RuPt₂AgCu₄ (R3̄m)
functional: GAM
remark: doubtful: it includes the strain energy of another functional's geometry
formation energy: 0.09 eV/atom

Ca₄Al₂Ge₂AsP (Pm)
functional: MACE-MPA-0 (machine-learned potential)
formation energy: -0.76 eV/atom

CO2 (Pa-3)
functional: mBEEF
remark: doubtful: it includes the strain energy of another functional's geometry
formation energy: -1.43 eV/atom

HfTe₅ (Cmcm)
functional: PET-MAD-S 1.6+D3(BJ) (machine-learned potential)
formation energy: -0.51 eV/atom

FeMnCo₂Pd₈ (P3̄1m)
functional: MACE-MPA-0 (machine-learned potential)
formation energy: -0.03 eV/atom

Ti₃Co₂RuSi₃ (Amm2)
functional: MS2
remark: doubtful: it includes the strain energy of another functional's geometry
formation energy: -0.72 eV/atom

Mn₂CoPt₂Pd₃ (Amm2)
functional: DFT (r2SCAN)
formation energy: -0.39 eV/atom

YScC3N6 (Cm)
functional: BLYP
formation energy: -0.82 eV/atom

Be₂Sn₂P₃Sb (C2)
functional: vdW-DF2
formation energy: -0.16 eV/atom

WTiIr₂O₈ (Cmm2)
functional: DFT (PBEsol)
formation energy: -1.77 eV/atom

LaYMn₂CSi₂ (Cm)
functional: RPA@r2SCAN
formation energy: -0.57 eV/atom

Zr₄RhMn (I422)
functional: DFT (r2SCAN)
formation energy: -0.23 eV/atom

YPt₃Ge (P4mm)
functional: hybrid DFT (HSE06)
formation energy: -1.08 eV/atom

PbZn4S3Se2 (Imm2)
functional: DFT (r2SCAN)
formation energy: -0.79 eV/atom

Y2TiHf3Ir6 (Immm)
functional: hybrid DFT (HSE06)
formation energy: -0.95 eV/atom

Mo₃S₄Te₂ (P3̄m1)
functional: r2SCAN+rVV10
formation energy: -0.54 eV/atom

Al₂NP (Pmma)
functional: rev-vdW-DF2
formation energy: -0.69 eV/atom

La9Fe2Sn3 (P-3m1)
functional: DFT (PBEsol)
formation energy: -0.44 eV/atom

Ti₂Si₂CrC₅ (P3m1)
functional: WC
remark: doubtful: it includes the strain energy of another functional's geometry
formation energy: 0.05 eV/atom

SrSiO3 (Pm-3m)
functional: DFT (r2SCAN)
formation energy: -3.03 eV/atom
measured: SrSiO3 (C2/c): formation enthalpy -1633 kJ/mol (298 K, Kubaschewski's thermochemical tables)

Rh₇Ag (Fm3̄m)
functional: BEEF-vdW
formation energy: 0.14 eV/atom

HfRh₆Au₂ (Immm)
functional: DFT (PBEsol)
formation energy: -0.21 eV/atom

NaLi₂WF₆ (R3̄)
functional: MS1
remark: doubtful: it includes the strain energy of another functional's geometry
formation energy: -2.28 eV/atom

Pt₃S₄ (C2/m)
functional: hybrid DFT (HSE06)
remark: doubtful: it includes the strain energy of another functional's geometry
formation energy: -0.18 eV/atom

CaAsO₃ (R3̄)
functional: DFT (r2SCAN)
formation energy: -2.08 eV/atom

RbTl₂TaSe₄ (I4̄2m)
functional: DFT (r2SCAN)
formation energy: -0.93 eV/atom

Ag₃PO₄ (P4̄3m)
functional: hybrid DFT (HSE06)
remark: doubtful: it includes the strain energy of another functional's geometry
formation energy: -1.19 eV/atom
measured: Ag3PO4 (P-43n): formation enthalpy -988.31 kJ/mol

HfZrPd₁₂In₂ (I4/mmm)
functional: rMS-RPBEl
formation energy: -0.71 eV/atom

Zr₃Sn₃Ta₂N₂ (Fmmm)
functional: hybrid DFT (HSE06)
formation energy: -0.14 eV/atom

Re₂SSeTe₂ (R3m)
functional: DFT (r2SCAN)
remark: doubtful: it includes the strain energy of another functional's geometry
formation energy: 0.02 eV/atom

GePbC₂ (P3m1)
functional: DFT-LDA
remark: doubtful: it includes the strain energy of another functional's geometry
formation energy: 1.06 eV/atom

Ta₄CoRh (F4̄3m)
functional: MS-B86bl
remark: not the ground state; doubtful
formation energy: 0.50 eV/atom